Computed values

We ran LDA on NbWTe4 [P-3m1] and found that its volume is 24.2 Å³/atom. We ran PBEsol on MnTi₂S₂Se₂ [C2/m, #12] and found that its volume is 17.0 Å³/atom. When Y₃Ti₂AlO₉ [P3̄m1, #164] is calculated with MACE-MPA-0 (machine-learned potential), the volume is 11.3 Å³/atom. Experiment gives MoP (P-6m2) a volume of 14.35 Å³/atom (diffraction). When WC-type MoP is calculated with r²SCAN, the volume is 14.4 Å³/atom. When NiW [P4/mmm] is calculated with PBEsol, the volume is 13.0 Å³/atom. We ran vdW-DF-cx on ordered Sn₀.₂₅Ge₀.₇₅ [P3m1, #156] and found that its volume is 26.7 Å³/atom. When AuInTe2 [P-6m2] (at 0.5 GPa) is calculated with MACE-MPA-0 (machine-learned potential) (remark: doubtful: it relaxed to a cell whose proportions differ from the given one's by over 8%), the volume is 37.5 Å³/atom. When TaAsBr [R3m, #160] (at 1 gigapascals) is calculated with optB88-vdW, the volume is 21.4 Å³/atom. Measurements on unstrained K2CO3 (P21/c) find a volume of 15.66 Å³/atom (diffraction). When K₂CO₃ [P6₃/mmc, #194] (uniaxial strain ∥ [0001]: +3%) is calculated with r²SCAN, the volume is 16.5 Å³/atom. We ran PET-OMat-S (machine-learned potential) on PdNi3Ge2Si2 [Pm] (+1.6% biaxial strain in the (100) plane) and found that its volume is 13.8 Å³/atom. In the lab, Co (Fm-3m) shows a volume of 11.13 Å³/atom (291 K, diffraction). We ran PBEsol on β-Co and found that its volume is 10.4 Å³/atom. When ordered Cd₀.₅Zn₀.₅Te [P3m1, #156] is calculated with r2SCAN+D3(BJ), the volume is 31.0 Å³/atom. When Ti₄ZnGeC₂ [P6̄m2, #187] is calculated with PET-OMat-S (machine-learned potential), the volume is 13.7 Å³/atom. In the lab, AgInO2 (R-3m) shows a volume of 14.63 Å³/atom (diffraction). When delafossite AgInO₂ [R3̄m, #166] is calculated with SevenNet-0 (machine-learned potential), the volume is 15.4 Å³/atom. We ran PBEsol on ordered Hf₀.₅Zr₀.₅MoN₂ [Cm, #8] and found that its volume is 10.6 Å³/atom. In the lab, CoAs (Pnma) shows a volume of 13.52 Å³/atom (diffraction). We ran SevenNet-0 (machine-learned potential) on MnP-type CoAs and found that its volume is 13.5 Å³/atom. When LiAl₃ [I4/mmm, #139] is calculated with RPBE, the volume is 16.8 Å³/atom. When CoAu₂AgSn₄ [P2/m, #10] is calculated with PBEsol, the volume is 20.6 Å³/atom. We ran r²SCAN on ordered Ta₀.₂₅Nb₀.₇₅Si₀.₇₅Ge₀.₂₅ [Pm, #6] (uniaxial strain ∥ [001]: +1.2%) and found that its volume is 16.3 Å³/atom. When CoNi₃Si₈ [C2/m, #12] (under biaxial strain of +1% in the (100) plane) is calculated with GFN1-xTB (tight binding), the volume is 14.7 Å³/atom. When CdCrO₂ [P4/mmm, #123] is calculated with rev-vdW-DF2 (remark: not the ground state), the volume is 12.1 Å³/atom. When Mg₃Hf₂O₇ [Cmc2₁, #36] is calculated with MACE-MPA-0 (machine-learned potential), the volume is 11.6 Å³/atom. Experiment gives CrN (Fm-3m) a volume of 8.92 Å³/atom (diffraction). When B1 CrN is calculated with BLYP (remark: not the ground state; doubtful), the volume is 9.4 Å³/atom. When ordered Ba₀.₅Sr₀.₅Pd₂Bi₂ [C2/m, #12] is calculated with PBE, the volume is 27.3 Å³/atom.